Calculated properties

Within r2SCAN+rVV10, CsHg3Bi [Cmcm] is found to have a magnetization M of 0.0 μ_B/atom.

The (0 1 1) face of Ag₂HgSiS₄ [Pna2₁] was studied in r2SCAN (remark: perhaps lowered by a distortion), where its surface energy per unit area equals 0.3 J m⁻².

La₂IrGa [P2₁/m] was studied in r2SCAN, where its magnetization M equals 0.0 μ_B/atom.

Within r2SCAN, Hf₂Te [C2/m] is found to have a B_0 of 85 GPa.

Within Boltzmann equation in r2SCAN, Mo₃N₂ [R-3m] is found to have a relative coherence contribution to the lattice thermal conductivity at 300 K (BTE, r2SCAN) of 0.95 % and a mean fractional phonon linewidth at T = 300 K from r²SCAN Boltzmann transport calculations of 1.25 %.

Within r2SCAN, for the best-conducting or the mean polarisation, Zr4CN3 [R-3m] (remark: above a zero of ε1 at 2.61 eV that is too damped to count) is found to have a lowest plasmon energy ħω_p (highest-conductivity or averaged polarization) of 15.23 eV.

Ra4Bi2O [I4mm] was studied in Boltzmann equation in r2SCAN+rVV10, where its off-diagonal share of the phonon thermal conductivity at 300 K (r2SCAN including dispersion interactions) equals 8.70 %, its ratio of largest to smallest principal lattice thermal conductivity at 300 K from the phonon Boltzmann equation at the r²SCAN level equals 1.75, its 300 K lattice thermal conductivity (LTC) in the lowest-κ direction from r2SCAN Boltzmann transport calculations equals 0.61 W/(m K), its mean fractional phonon linewidth ⟨Γ/ω⟩ at T = 300 K from vdW-corrected r²SCAN equals 3.5 % and its directionally averaged lattice thermal conductivity κ_L at 300 K from the r2SCAN phonon BTE equals 0.92 W/(m K).

Within r2SCAN, Sc₂TcSi₂ [C2/m] (spin-orbit: if heavy) is found to have an ω_log of 11.8 meV, a clean-limit λ_L (r2SCAN, SOC-corrected where applicable) of 110 nm, a coherence length ξ of the defect-free superconductor from r2SCAN, with any correction for spin-orbit interaction of 70 nm, a relative spread of the superconducting gap over the Fermi surface (r2SCAN, with any SOC correction) of 80 % and a λ × mean-squared phonon energy from r2SCAN (SOC correction included, if any) of 245 meV².

MgTi(BO3)2 [R-3] was studied in r2SCAN, where its lattice thermal conductivity along the most conductive direction at 300 K (BTE, r2SCAN) equals 14.84 W/(m K).

Within r2SCAN+rVV10, Mg₄Te₃S [P-4m2] is found to have a crystallographic density D_x of 3.51 g/cm³, a ΔE vs. competing phases of 46 meV atom⁻¹ and a crystal binding energy relative to isolated atoms of 3.38 eV/atom.

Within HSE06, Zn₄Se₃S [P-43m] is found to have an atomic volume of 22 A^3/atom.

HgGa4Sb4Te [R3m] was studied in HSE06, where its computed minimum vertical gap between the valence and conduction bands equals 0.56 eV.

ZrTaC₂ [R-3m] was studied in r2SCAN, where its ρ(300 K) equals 17 micro-ohm cm.

Tb2Ni2Zn [Immm] was studied in r2SCAN (remark: 4f moments left out), where its magnetization M equals 0.0 μ_B/atom.

Within r2SCAN, barium metaantimonate [P-31m] is found to have a crystallographic density D_x of 5.56 g/cm³, a ΔE vs. competing phases of -155 meV atom⁻¹ and a crystal binding energy relative to isolated atoms of 4.76 eV/atom.

rock-salt lanthanum monotelluride [Fm-3m] was studied in r2SCAN, for the best-conducting or the mean polarisation (remark: above a zero of ε1 at 2.20 eV that is too damped to count), where its lowest plasmon energy ħω_p (highest-conductivity or averaged polarization) equals 10.17 eV.

Within r2SCAN, the (1 1 0) face of Ag₃SbO₄ [P4₁22] is found to have an ionization potential of 5.7 eV.

The (111) surface of Li2NiGa [F-43m] (no spin) was studied in r2SCAN, where its surface energy per unit area equals 0.8 J m⁻².

Within MPB, on r2SCAN with the gap of HSE06, Bi₂InTaO₇ [Imma] (gap: HSE06, wavelength: 1550, height: 310) is found to have a smallest centre-to-centre separation of a waveguide pair at λ = 1550 nm of 1753 nm.

Within r2SCANh, Ag₂Ta₄O₁₁ [R-3c] is found to have a magnetization M of 0.0 μ_B/atom.

Li₂ThN₂ [P-3m1] was studied in ensemble Monte Carlo (on r2SCAN's valleys corrected by HSE06), where its peak electron drift velocity equals 0.797 10⁷ cm/s, its electric field to reach 90% of the maximum electron drift velocity equals 490 kV/cm, its Monte Carlo electron mobility along the field equals 46 cm²/(V s), its average carrier energy for electrons under a 100 kV/cm applied field equals 0.048 eV, its electron ⟨v⟩ over the first 50 nm travelled at F = 100 kV/cm equals 0.34 10⁷ cm/s and its electron drift velocity v_d at E = 100 kV/cm equals 0.35 10⁷ cm/s.

The (10-10) face of ScMn₆Ge₆ [P6/mmm] was studied in r2SCAN, where its surface energy per unit area equals 1.4 J m⁻².

BeZnGe₂As₄ [I-42m] (temperature: 750) was studied in r2SCAN+rVV10 (remark: without scattering by electrons), where its lattice thermal conductivity along the most conductive direction at 750 K (BTE, r2SCAN) equals 11.29 W/(m K), its r2SCAN-BTE orientationally averaged lattice thermal conductivity at 750 K in the isotopically pure limit equals 10.57 W/(m K), its κ_L along a at 750 K (BTE, r2SCAN) equals 11.29 W/(m K), its phonon thermal conductivity along b at 750 K from r²SCAN Boltzmann transport calculations equals 11.29 W/(m K) and its c-axis phonon thermal conductivity κ_ph at T = 750 K (Boltzmann transport equation, r²SCAN meta-GGA) equals 8.65 W/(m K).

Within r2SCAN+rVV10, cubic calcium difluoride is found to have an atomic volume of 13 A^3/atom. In the lab, it shows a volume of 13.59 Å³/atom (diffraction).